First-principles data

## MgSc2Se2S2 in No. 5
r²SCAN results
atomic volume: 27.8 Å³ per atom

## Hf2Co2Ag in No. 127
r²SCAN results
atomic volume: 15.8 Å³ per atom

## LaAs2 (lanthanum diarsenide) in No. 65
GGA-PBEsol results
atomic volume: 23.5 Å³ per atom
expt.: LaAs2 (Cc): volume 24.90 Å³/atom (295 K, diffraction)

## Hf2S3 in No. 12
HSE12 results
atomic volume: 19.6 Å³ per atom

## CoSn2 (cobalt distannide) in No. 140
MACE-MPA-0 (machine-learned potential) results
atomic volume: 18.6 Å³ per atom
expt.: volume 18.42 Å³/atom (diffraction)

## BaSrAu3Ge4As in No. 25
r2SCAN+SOC results
atomic volume: 22.3 Å³ per atom

## ZrS2 (zirconium disulfide) in No. 59
r²SCAN results
atomic volume: 18.7 Å³ per atom

## Sr5CaAl4 in No. 123
GGA-PBEsol results
atomic volume: 32.7 Å³ per atom

## TiAu3 in Pm-3m
r²SCAN results
atomic volume: 17.5 Å³ per atom

## LaCu3O4 in No. 223
MACE-MPA-0 (machine-learned potential) results
atomic volume: 12.2 Å³ per atom

## Pd10Au2SeS in No. 139
PET-OMat-S (machine-learned potential) results
atomic volume: 16.3 Å³ per atom

## V2Ti3Si4 in No. 14, +0.75% biaxial strain in the (001) plane
PET-OMat-S (machine-learned potential) results
atomic volume: 14.7 Å³ per atom

## CS14 in No. 166, at 1.5 GPa
PBEsol+D3 results
atomic volume: 21.6 Å³ per atom
expt.: CS14 (R-3m) at ambient pressure: volume 25.30 Å³/atom (diffraction)

## antiperovskite Ca3SnO, at 2 GPa
GGA-PBEsol results
atomic volume: 21.1 Å³ per atom
expt.: Ca3SnO (Pm-3m) at ambient pressure: volume 22.59 Å³/atom (diffraction)

## AgGaS2 (silver gallium sulfide) in No. 115
r2SCAN0 results
atomic volume: 21.3 Å³ per atom
expt.: AgGaS2 (I-42d): volume 21.15 Å³/atom (diffraction)

## BaP2HfO6 in No. 148
LC-ωPBE results
atomic volume: 14.8 Å³ per atom